Computed values

When half-Heusler YNiBi (F-43m) is calculated with revPBE (remark: without LO-TO splitting), the maximum zone-center phonon frequency (no LO-TO splitting) is 179 cm-1. When tetragonal Pb2HfZrO6 (No. 123) is calculated with HSE06@PBE, the theoretical Eg is 3.51 eV. When Sr2HfZrO6 (P4/mbm) (-2.4% biaxial strain in the (001) plane) is calculated with HSE06@PBE, the theoretical smallest direct gap is 5.742 eV. When NbRu2Mo (P4mm) is calculated with GGA-PBEsol, the atomic volume is 15.2 Å3/atom. When FeC2N2S2 (C2/m) is calculated with DFT-LDA, the max. atomic spin moment ms is 0.000 μB. In experiments on FeC2N2S2 (C2/m), the ordered moment is 4.95 μB (for Fe, 10 K, neutron powder diffraction). When orthorhombic ordered GeS0.5Se0.5 (No. 31) is calculated with rev-vdW-DF2, the a is 3.786 angstrom, the cell parameter along the b axis is 10.77 angstrom, the lattice parameter c is 4.354 angstrom, the crystallographic density Dx is 4.797 g/cc and the average nearest-neighbor distance is 2.515 angstrom. We ran r²SCAN on cubic BaTiO3 (+5.4% shear strain between [001] and [110]) and found that its average nearest-neighbor distance is 2.154 angstrom, its shortest Ba–neighbor distance in the first coordination shell is 2.773 angstrom and its maximum distance from Ba to its first-shell neighbors is 2.881 angstrom. We ran HSE06@PBE on orthorhombic TeI (No. 41) and found that its theoretical smallest direct gap is 1.730 eV. As measured, TeI (α, P-1) has an optical gap of 1.32 eV (single crystal, 300 K, allowed transition, optical absorption). We ran PET-OMAD-S (machine-learned potential) on hexagonal VN (No. 194) and found that its polycrystalline shear modulus in the Voigt-Reuss-Hill approximation is 231.7 GPa, its Hill-averaged Young's modulus is 560.7 GPa, its C11 is 547.6 GPa, its C12 is 151.3 GPa, its C13 is 192.4 GPa and its C33 is 782.5 GPa. Experiment gives VN (Fm-3m) a shear modulus of 159 GPa (isotropic average). Experiment gives VN (cubic, Fm-3m) a Young's modulus of 380 GPa (298 K). When AlN (+2% biaxial strain in the (0001) plane) is calculated with MEAM (force field), the atomic volume is 10.6 Å3/atom. As measured, unstrained AlN (P63mc) has a volume of 10.43 Å³/atom (diffraction). We ran GGA-PBEsol on σ-Ni2P2O7 (-1% biaxial strain in the (001) plane) (remark: not the ground state) and found that its max. atomic spin moment ms is 1.616 μB, its total energy per atom referenced to zero strain is 1.534 meV per atom and its average in-plane stress (tensile positive) is -2.155 GPa. When tetragonal YNi2B2C (No. 139) (at 5 GPa) is calculated with GGA-PBEsol, the electronic DOS in a window of about ±0.2 eV centered on the Fermi energy is 0.453 states/eV per atom. When BP (P63/mmc) is calculated with r2SCAN+rVV10, the atomic volume is 16.2 Å3/atom. When BP (F-43m) is measured, the volume is 11.77 Å³/atom (diffraction). When hexagonal HfSiC2 (No. 186) (at 2.5 GPa) is calculated with GGA-PBEsol, the volumetric strain is -1.386 %. We ran GGA-PBEsol on orthorhombic YNbCoAu (No. 38) (at 12 GPa) (remark: doubtful: the average over energy may be far from the value at the Fermi level itself, and can even change the other way) and found that its electronic DOS in a window of about ±0.2 eV centered on the Fermi energy is 0.542 states/eV per atom. We ran PET-OMAD-S (machine-learned potential) on trigonal Pb3Zn3SSe5 (No. 156) (remark: without LO-TO splitting) and found that its maximum zone-center phonon frequency (no LO-TO splitting) is 270 cm-1. When orthorhombic ordered Sn0.5Si0.5O2 (No. 65) (-1% biaxial strain in the (001) plane) is calculated with r²SCAN (remark: without LO-TO splitting), the maximum zone-center phonon frequency (no LO-TO splitting) is 879 cm-1. We ran GGA-PBE on rhombohedral Ba2HgB2O6 (No. 166) and found that its electron effective mass m* is 0.40 m₀. When rhombohedral AsAlO3 (No. 160) (at 3 GPa) is calculated with PW91, the harmonic average of the effective mass of holes over crystal directions is 1.415 m₀. We ran GGA-PBE on Rb2Cs2Se3S3 (Cm) and found that its average distance from the Cs site to its 8 nearest neighbors is 3.700 angstrom. We ran optB86b-vdW on a sheet of HfPt3Se8 and found that its ionization energy is 5.37 eV. When orthorhombic ordered SnS0.75Se0.25 (No. 65) (+1.5% biaxial strain in the (001) plane) is calculated with GGA-PBEsol, the theoretical Eg is 0.00 eV. As measured, SnS0.75Se0.25 (alloy, orthorhombic, Pnma) has a smallest direct gap of 1.2 eV (film, UV-Vis transmission). When monoclinic BaPSe3 (No. 14) is calculated with MACE-MPA-0 (machine-learned potential), the atomic volume is 30.6 Å3/atom. When it is measured, the volume is 28.68 Å³/atom (diffraction). We ran PET-OMat-S (machine-learned potential) on rhombohedral ordered Ga0.5Al0.5N (No. 166) (at 3 GPa) and found that its atomic volume is 9.0 Å3/atom.